Q: What does HSE06+D3(BJ) give for CaTiO3 (P4mm) (using the SrTiO3 cell parameters)?
A: The calculated E_gap is 3.58 eV.
Experimentally, unstrained CaTiO3 (orthorhombic perovskite, Pnma) has a band gap of 3.5 eV.

Q: What does r2SCAN+D3(BJ)-ATM give for Si4C3Ge (Pm) (+2% biaxial strain in the (001) plane, other dimensions held)?
A: The DOS near EF (about ±0.2 eV) is 0.100 states/eV per atom.

Task: estimate the PBEsol result for Ba3NP (Pm-3m) (using the Sr3NP cell parameters).
Answer: bulk modulus B0 90 GPa

Q: What does PBEsol give for Pb2HfSnO6 (P4/mmm) (remark: doubtful)?
A: The reciprocal of the direction-averaged inverse hole effective mass is 1.614 mₑ.

Task: estimate the PBEsol result for MgZnO2 (P-4m2) (+3.6% [110]/[001] shear strain).
Answer: calculated minimum direct band gap 1.617 eV
Experiment gives MgZnO2 (alloy, P63mc) a band gap of 4.5 eV (film).

Task: estimate the rev-vdW-DF2 result for Ge2SbAlSe5 (P3m1) (at 1 GPa).
Answer: unit-cell parameter a 3.890 Å, unit cell dimension c 15.71 Å, density 5.556 g cm⁻³, average nearest-neighbor distance 2.699 Å and mean first-shell distance at the Se site 2.781 Å

Task: estimate the LDA result for CsCaH3 (Pm-3m) (+1% (111) biaxial strain).
Answer: minimum optical phonon frequency ω_min at the Γ point (imaginary modes negative) 114.0 cm⁻¹, orientationally averaged electronic relative permittivity εr,∞ 3.804, n∞ (orientational average) 1.950 and birefringence (ne − no) 0.002

Task: estimate the PBE result for Nb2Fe3Si (P-3m1).
Answer: net spin moment 0.00 μ_B/atom

Q: What does PBE give for Sr2HfSnO6 (P4/mmm) (at 4.5 GPa)?
A: The unit-cell parameter a is 4.096 Å, the unit cell dimension c is 8.137 Å, the density is 6.913 g cm⁻³, the average nearest-neighbor distance is 2.206 Å, the minimum first-shell distance around Hf is 2.042 Å and the maximum first-shell bond length around hafnium is 2.048 Å.

Task: estimate the PET-OMat-S (machine-learned potential) result for CrTiN2 (R-3m).
Answer: heat of formation -1.11 eV/atom

Q: What does LDA+U give for VI2 (P-3m1) (remark: doubtful)?
A: The average electron effective mass is 1.25 mₑ.

Task: estimate the PBEsol result for MnPt5Ni6 (P4/mmm) (-1% (001) biaxial strain).
Answer: atomic volume 12.6 Å3/atom